First-principles data

Ta5Nb6Re3Os4 (Cmmm) / r²SCAN / net magnetization 0.00 μB per atom
Na2SrSn4 (Cmcm) / PBE / atomic volume 33.8 A^3/atom; vs experiment: Na2SrSn4 (C2/c): volume 30.15 Å³/atom (293 K, diffraction)
tetragonal CsNaSn2 (I4_1/acd, No. 142) / r²SCAN / density 3.50 g/cc / formation energy ΔE_cp relative to the most competing phases 47 meV/atom / crystal binding energy relative to isolated atoms 2.38 eV atom⁻¹
monoclinic Fe2SbO6 (P2_1, No. 4) / r²SCAN / density 5.69 g/cc / formation energy ΔE_cp relative to the most competing phases 20 meV/atom / crystal binding energy relative to isolated atoms 4.74 eV atom⁻¹
tetragonal Mg5O4Te (P4/nmm, No. 129) / r²SCAN+rVV10 / bulk modulus B_0 53 GPa
orthorhombic MnCr2S4 (Imma, No. 74) / r²SCAN / site magnetic moment (max.) 4.16 μ_B / spontaneous magnetization 0.47 T / abs(P(E_F)) 100 % / energy advantage of parallel spin alignment over the best alternative arrangement -5.7 meV per magnetic atom; vs experiment: MnCr2S4 (Fd-3m): ordered moment 4.7 μB (powder, for Mn, 4.2 K, neutron diffraction), saturation moment per atom 0.1757 μB (single crystal, 1.8 K, SQUID magnetometry)
monoclinic BaCuScS3 (P2_1/m, No. 11) / HSEsol / atomic volume 21.6 A^3/atom
rhombohedral SnSb2Te4 (R-3m, No. 166) / r²SCAN+rVV10 / net magnetization 0.00 μB per atom
SrNiSnH2 (P63/mmc) / r²SCAN / atomic volume 15.5 A^3/atom
La2MgAg4In (P4/mmm) / r²SCAN / modulus of elasticity in shear 6 GPa / modulus of elasticity in tension 17 GPa
monoclinic Na3Mn(CO3)As (P2_1, No. 4) / r²SCAN / calculated E_g^dir 1.57 eV
orthorhombic SrLaNI2 (Ima2, No. 46) / r²SCAN+rVV10 / density 5.12 g/cc / formation energy ΔE_cp relative to the most competing phases 46 meV/atom / crystal binding energy relative to isolated atoms 4.53 eV atom⁻¹
Ag3Co(CN)6 (C2/m) / HSE06 / calculated E_g^dir 4.73 eV
gamma-Na2BeF4 (Pnma, No. 62) / r²SCAN0 / enthalpy of formation -3.33 eV atom⁻¹
orthorhombic Ca3InSb3 (Pnma, No. 62) / r²SCAN+rVV10 / density 4.67 g/cc / crystal binding energy relative to isolated atoms 3.53 eV atom⁻¹
hexagonal Li2O (P6_3mc, No. 186) / r²SCAN / atomic volume 8.0 A^3/atom; vs experiment: Li2O (Fm-3m): volume 8.19 Å³/atom (diffraction)